Computed values

Compound, Space group, Case, Theory, Remark, Result, experiment
Nb5V, C2/m, -, r2SCAN-L, -, density of states within about 0.2 eV of the Fermi energy 1.582 states/eV per atom, -
La2CdZnSbPO2, I212121, -, r²SCAN, doubtful: it includes the strain energy of another functional's geometry, E_form -1.97 eV/atom, -
(010)-oriented Ga5P2Sb3 surface, Imm2, 10.3 Å film, HSE, -, theoretical lowest direct band-gap energy E_dir 1.183 eV, "GaP0.40Sb0.60 (alloy, zinc blende, F-43m): band gap 1.04 eV (film, 300 K, spectroscopic ellipsometry)"
Zr2Al3, Fdd2, "Ni(Al) (10-fold site), 1 in 18", r²SCAN, -, density of states within about 0.4 eV of the Fermi energy 0.592 states/eV per atom, -
Rb2ZnGe, Cmcm, "neutral Zn vacancy, 32-atom cell", r²SCAN, -, "avg. 1NN radial relaxation around the defect (+ outward, − inward) -0.158 angstrom; largest atomic shift in the host crystal 0.168 angstrom", -
FrAsH, C2/m, "neutral F(i), 36-atom cell, from the pure elements", HSE, doubtful: it includes the strain energy of another functional's geometry, E_form -3.49 eV, -
Pd2NiAu, P4/mmm, "Hg(Au), 1 in 8", LDA, "doubtful: the average over energy may be far from the value at the Fermi level itself, and can even change the other way", spin polarization ratio near the Fermi energy -40.23 %, -
Ti2VSn2S10, C2/m, "sheet, 2 layers", HSEsol, doubtful: this k-mesh is coarse for a metal, electron affinity (EA) 6.00 eV, -
CaGa2SiN4, I-42m, "(100) surface, 7.4 Å film", HISS+SOC, -, electron affinity (EA) 4.78 eV, -
Fr2RbScF6, Fm-3m, "Zr(Sc), 1 in 4", r²SCAN, -, unit-cell edge length a 9.499 angstrom; average distance from the impurity site to the 6 nearest atoms 2.096 angstrom; ΔV/V (per-atom volumes) 1.784 %, -
Mg5Sc3, Cmmm, "Lu(Sc) (14-fold site), 1 in 12", GGA-PBEsol, -, energy of substitution 0.07 eV, -
Ca5In2, C2/c, "Zn(In), 1 in 8", HSE, -, energy of substitution 1.19 eV, -
(010)-oriented ScIn2N3 surface, Immm, 7.0 Å film, r2SCAN+rVV10+SOC, -, surface energy per unit area 1.25 J/m², -
(10-10)-oriented Ga3Al2SbN3As3 surface, P31m, 15.4 Å film, r²SCAN, -, VBM depth below vacuum 4.52 eV, -
(100)-oriented Ni7Ge2Si surface, I4/mmm, 7.2 Å film, LDA, -, theoretical band gap 0.00 eV, -
HfNb2TiO8, Pm, "Se substituting for O (site 4 of 8), 1 in 16", HSE, -, density of states within about 0.4 eV of the Fermi energy 0.131 states/eV per atom, -
MgAgZn2, I-4m2, "(100) surface, 6.1 Å film", MGGAC, doubtful: the cell's symmetry or starting geometry may have kept it from a lower structure, vacuum work function 4.09 eV, -
IrMnO4, I41md, -, PBEsol+DMFT, -, maximum dynamically screened moment of a d shell in the paramagnetic state 2.933 μB; maximum short-time (τ = 0) d-shell moment 3.136 μB, -
LaPd2Rh2Hg, Imm2, -, PBEsol+SOC, -, density of states within about 0.4 eV of the Fermi energy 1.005 states/eV per atom, -
Ga2PAs, Pm, -, r²SCAN, -, unit-cell edge length a 6.807 angstrom; cell parameter along the b axis 3.931 angstrom; unit-cell parameter c 13.03 angstrom; β (conventional cell) 100.0 deg, -
Pb2SeTe, Pmmn, "(100) surface, 8.8 Å film", HSE, -, electron affinity (EA) 3.59 eV, -
HfCoSi, Pnma, "neutral Co-on-Si antisite, 24-atom cell", HSE, -, density of states within about 0.4 eV of the Fermi energy 0.454 states/eV per atom, -
TeO3, R-3c, "Ge substituting for Te, 1 in 8", HSE12s, -, theoretical largest eigenvalue gap in the neighborhood of the Fermi level 1.651 eV; theoretical energy of the lowest unoccupied state relative to the highest occupied state 0.888 eV; total spin magnetic moment of the cell 2 μB; largest atomic spin magnetic moment 0.286 μB, "undoped TeO3 (VF3-type rhombohedral (phase I, beta-TeO3), R-3c): band gap 3.25 eV (powder)"
Pr2BiO2, I4/mmm, -, GGA-PBEsol, -, net spin moment 0.75 μB per atom, -
In8P4As3Sb, P3m1, "neutral V(P) (site 3 of 4), 48-atom cell, from the pure elements", r2SCAN+D4, doubtful: it includes the strain energy of another functional's geometry, E_form 2.81 eV, -
MoAl5, R-3c, "As(Al) (next to 9 Al and 3 Mo), 1 in 40", OFR2, -, density of states within about 0.4 eV of the Fermi energy 0.290 states/eV per atom, -
rock-salt SrS, Fm-3m, "(110) surface, 10.6 Å film", r²SCAN, -, surface energy per unit area 0.94 J/m², -
Ba2CdAsBi, Cmc21, -, GGA-PBEsol, -, bulk modulus B 35 GPa, -
Li5PbNb2O8, P2, close pair, r²SCAN, doubtful: a label or description may not fit the structure that was computed, d_min(Pb–Pb) 3.036 angstrom, -
Lu5Si3O, Fmmm, "neutral V(Lu) (17-fold site), 36-atom cell", GGA-PBEsol, -, density of states within about 0.4 eV of the Fermi energy 0.528 states/eV per atom, -
(11-20)-oriented VPdS2 surface, P-6m2, 7.7 Å film, r2SCAN+SOC, -, density of states within about 0.2 eV of the Fermi energy 0.645 states/eV per atom, -
Ti4C3Bi, P63/mmc, "As substituting for Bi, 25% As", HSE, -, density of states within about 0.4 eV of the Fermi energy 0.334 states/eV per atom, -